crystal  symmetry  system  method  remark  result  experiment
CaFe4As12  Im-3  -  r²SCAN  -  maximum atomic magnetic moment μ_max 1.16 μ_B; magnetization 0.08 T; absolute spin polarisation at the Fermi level 90 %; energy of the lowest non-ferromagnetic order relative to the ferromagnetic state 7 meV per magnetic atom  -
CoLaGeO5  P212121, orthorhombic  no spin  r²SCAN+U+rVV10  -  D_calc 6.58 g/cm^3  -
Al3ScC3  P63/mmc, hexagonal  -  r²SCAN  -  E_f -0.49 eV atom⁻¹  -
Cs8AuIn8Ga3  R-3c  -  r²SCAN+rVV10  -  calculated band-gap energy 0.76 eV  -
Al2Ni5Co  Amm2, orthorhombic  -  r²SCAN  -  B_0 194 GPa  -
La2Ge2VN5  C2, monoclinic  -  r²SCAN  -  calculated band-gap energy 0.87 eV  -
La4Ni3O10  Cmce  -  r²SCAN  -  calculated band-gap energy 0.00 eV  -
FeCu2F6  P-1, triclinic  -  r²SCAN+U  -  calculated band-gap energy 0.15 eV  -
TcY3O7  C2221, orthorhombic  -  HSE06  -  calculated smallest direct gap 1.99 eV  -
AgBr  F-43m  -  r²SCAN  -  mean atomic volume 30.5 Å^3/atom  AgBr (Fm-3m): volume = 24.07 Å³/atom (diffraction)
NiCoGe(10-12) surface  P63/mmc, hexagonal  -  r²SCAN  -  surface formation energy 1.53 J m-2  -
BaMoO3  Pn-3  -  PBEsol+DMFT at 600 K, paramagnetic  -  effective mass enhancement from dynamical mean-field theory 1.49; γ per formula unit (DMFT) 15.0 mJ/(mol K²); max. local √⟨m_z²⟩ (DMFT) 1.65 μ_B; largest long-lived local moment along one axis in paramagnetic DMFT 0.44 μ_B; energy gap from paramagnetic DMFT 0.0 eV  -
SnNbTi2(110) surface  P42/mmc, tetragonal  -  r²SCAN  -  surface formation energy 1.88 J m-2  -
Co4FeY  F-43m, cubic  -  r²SCAN  -  E_f -0.01 eV atom⁻¹  -
AlLi4BO2N2  Pmmn, orthorhombic  -  HSE06  -  calculated band-gap energy 5.02 eV  -
NiSi2Se5F  C2/m, monoclinic  -  r²SCAN+rVV10  -  D_calc 4.25 g/cm^3; energy above the lowest-energy combination of other phases 53 meV/atom; cohesive energy 4.03 eV atom⁻¹; density of states at the Fermi energy 0.13 per eV per atom  -
HfMoCl8  P2  -  r²SCAN+U+rVV10  -  shear modulus μ 8 GPa; modulus of elasticity in tension 21 GPa  -
MoNBr2  Ama2, orthorhombic  -  r²SCAN+U+rVV10  -  D_calc 4.74 g/cm^3; energy above the lowest-energy combination of other phases 292 meV/atom  -
rhombohedral sodium azide  -  -  GW (G0W0@HSE06)  -  calculated band-gap energy 8.32 eV  -
W2Tl2O7(1-10) surface  P-1, triclinic  -  r²SCAN  perhaps lowered by a distortion  surface formation energy 0.22 J m-2  -
Co3Si  I4/mcm, tetragonal  -  r²SCAN  the magnetic order is undecided  maximum atomic magnetic moment μ_max 1.56 μ_B; magnetization 0.26 T; absolute spin polarisation at the Fermi level 46 %; energy of the lowest non-ferromagnetic order relative to the ferromagnetic state -4 meV per magnetic atom  -
W4Si3  I-43d, cubic  -  r²SCAN  -  D_calc 13.00 g/cm^3; energy above the lowest-energy combination of other phases 268 meV/atom; cohesive energy 6.49 eV atom⁻¹; density of states at the Fermi energy 0.29 per eV per atom  -
LiPN2  Pca21, orthorhombic  -  r²SCAN  -  shear modulus μ 111 GPa; modulus of elasticity in tension 264 GPa  -
NbO-type molybdenum mononitride(310) surface  -  -  r²SCAN  -  surface formation energy 2.08 J m-2  -